First-principles data

PBEsol predicts that ScP (P-6m2) (-3% uniaxial deformation along [11-20]) has a mean atomic volume of 18.6 Å³ per atom. When unstrained ScP (Fm-3m) is measured, the volume is 18.74 Å³/atom (diffraction).
LDA gives InFe<sub>4</sub>Ti (F-43m) ((111) biaxial strain, ε = +0.8%) (remark: doubtful) a mean atomic volume of 12.4 Å³ per atom.
PBEsol gives Zn<sub>2</sub>Au<sub>4</sub>MnTi (P4/mmm) a mean atomic volume of 15.7 Å³ per atom.
PBEsol predicts that RhIrCr<sub>6</sub> (Pm-3) has a mean atomic volume of 12.0 Å³ per atom.
MACE-MPA-0+D3(BJ) (machine-learned potential) gives Cu<sub>2</sub>MgI<sub>4</sub> (I-42m) a mean atomic volume of 31.2 Å³ per atom.
HSE06 gives hanawaltite (Hg<sub>7</sub>O<sub>3</sub>Cl<sub>2</sub>) a mean atomic volume of 23.7 Å³ per atom. Measurements on it find a volume of 22.02 Å³/atom (diffraction).
MACE-MPA-0 (machine-learned potential) gives ZnCd<sub>5</sub>S<sub>3</sub>Te<sub>3</sub> (Cm) a mean atomic volume of 29.9 Å³ per atom.
PBEsol predicts that Pd<sub>5</sub>Co (R32) has a mean atomic volume of 14.1 Å³ per atom.